Simulation summary

When GeHf2O6 (C222) (+1% biaxial strain in the (100) plane) is calculated with DFT (PBE), the longest distance from Ge to its first shell of neighbours is 1.760 Å and the strain normal to the (100) plane is -1.373 %.
When a sheet of CaMg2I6 is calculated with HSE06 hybrid DFT, the calculated smallest direct gap is 4.694 eV.
When Ta2SiGe (Pmm2) (+1.5% uniaxial strain along [010]) is calculated with r2SCAN meta-GGA, the volume is 16 Å³ per atom.
When CaMnFeP2 (I-4m2) (-2% biaxial strain in the (001) plane) is calculated with DFT (PBE), the volume is 15 Å³ per atom.
When WVO4 (P2/c) is calculated with DFT (PBE), the calculated band gap is 0.0 eV.
When LuScTa2O8 (P2) (+1.5% uniaxial strain along [001]) is calculated with DFT (PBE) (remark: doubtful), the electron effective mass is 2.16 electron masses.
We ran PET-OMAD-S (machine-learned potential) on vanadium pentoxide (Pmmn) (-1% uniaxial strain along [100]) (remark: doubtful: it relaxed to a cell whose proportions differ from the given one's by over 8%) and found that its energy relative to the unstrained cell is 0.700 meV/atom and its uniaxial stress, positive in tension is -1.658 GPa.
When GaBP2 (P3m1) (+1% uniaxial strain along [0001]) is calculated with revPBE, the calculated smallest direct gap is 0.899 eV.
When BeZnS2 (R3m) is calculated with AM05, the volume is 17 Å³ per atom.
When MgCdZn2S4 (Pm) (-1.5% biaxial strain in the (001) plane) is calculated with DFT (PBE), the volume is 22 Å³ per atom.
When LaYTa2O8 (P2) is calculated with DFT (PBE), the shortest distance from La to its first shell of neighbours is 2.402 Å and the longest distance from La to its first shell of neighbours is 2.679 Å.
We ran GFN1-xTB (tight binding) on GaAlP2 (R3m) (-2.25% biaxial strain in the (11-20) plane) and found that its energy relative to the unstrained cell is 10.01 meV/atom and its mean in-plane stress, positive in tension is -3.355 GPa.
When RuCoNi2Si8 (P4mm) is calculated with DFT (PBE), the density of states within about 0.4 eV of the Fermi level is 0.286 states/eV per atom.
When rock-salt sodium fluoride (Fm-3m) is calculated with DFT (PBE), the density is 2.699 g/cm³, the mean distance to the nearest neighbour is 2.346 Å, the lattice constant a is 4.693 Å and the mean distance from the Na site to its 6 nearest neighbours is 2.346 Å. As measured, NaF (Fm-3m) has a density of 2.79 g/cm³ (cubic, single crystal, 298 K) and a = 4.62 Å (298 K).
When magnesium titanate (I4/mcm) is calculated with DFT (PBE) (remark: doubtful), the hole mass (harmonic mean over directions) is 0.660 m_e.
When Sr2HfZrO6 (Amm2) is calculated with DFT (PBEsol), the lowest optical phonon at the zone centre (negative if imaginary) is 12.74 cm⁻¹.
When SrAgOF (P4/nmm) (at 4 GPa) is calculated with DFT (PBE), the lattice constant a is 3.773 Å, the lattice constant c is 8.563 Å, the density is 6.279 g/cm³, the mean distance to the nearest neighbour is 2.467 Å, the shortest distance from F to its first shell of neighbours is 2.420 Å and the longest distance from F to its first shell of neighbours is 2.668 Å.
When nickel phosphorus trisulfide (C2/m) (-1% biaxial strain in the (001) plane) is calculated with HSE06 hybrid DFT, the calculated band gap is 2.6 eV. Experiment gives unstrained NiPS3 (monoclinic, C2/m) a band gap of 1.6 eV (approximate).
We ran DFT (PBE) on SnSiC2 (P-4m2) (on the lattice of TiSiC2) (remark: without LO-TO splitting) and found that its highest zone-center phonon is 785 cm⁻¹.
When Al5P3As2 (I-4m2) (-2.25% biaxial strain in the (110) plane) is calculated with AM05, the volume is 21 Å³ per atom.
When Ni4Ta4Ge7 (I4/mmm) is calculated with DFT (PBE), the volume is 15 Å³ per atom.
We ran DFT (PBE) on NaAlSi (P4/nmm) (on the lattice of NaAlGe) (remark: doubtful) and found that its density of states within about 0.2 eV of the Fermi level is 0.131 states/eV per atom.
We ran rev-vdW-DF2 on 2H-WTe2 (P63/mmc) and found that its calculated smallest direct gap is 1.004 eV.
When WC-type TaC (P-6m2) is calculated with DFT-LDA, the density of states within about 0.2 eV of the Fermi level is 0.781 states/eV per atom and the mean Fermi velocity is 3.850 10⁵ m/s.
When CoNi2Sn6 (I4/mmm) is calculated with r2SCAN+rVV10, the density of states within about 0.2 eV of the Fermi level is 0.354 states/eV per atom.
When GeSi9 (I-4) is calculated with GLLB-SC, the hole mass (harmonic mean over directions) is 0.231 m_e.
We ran r2SCAN meta-GGA on Ti4TeO3 (P-6m2) and found that its calculated band gap is 0.0 eV.
We ran MACE-MPA-0 (machine-learned potential) on HfTa2N3 (P-3m1) and found that its bulk modulus is 304 GPa.
When Ta3Nb3C2N4 (Cm) is calculated with DFT (PBEsol), the lattice constant a is 12.09 Å, the lattice constant b is 2.997 Å, the lattice constant c is 7.517 Å, the density is 11.79 g/cm³, the mean distance to the nearest neighbour is 2.186 Å and the β of the conventional cell is 111.1 °.
When Fe2Pt3PdNi2 (Pmm2) is calculated with r2SCAN meta-GGA, the magnetic moment is 1.2 μB per atom.
We ran DFT (PBEsol) on a free-standing 2D crystal of TiZr2S6 (+2.4% uniaxial strain in its plane, at right angles to a shortest lattice vector) and found that its calculated band gap is 0.6 eV.
When 2H-tungsten diselenide (+2% biaxial strain in the (0001) plane) is calculated with PBE+D3(BJ), the lowest optical phonon at the zone centre (negative if imaginary) is 25.46 cm⁻¹.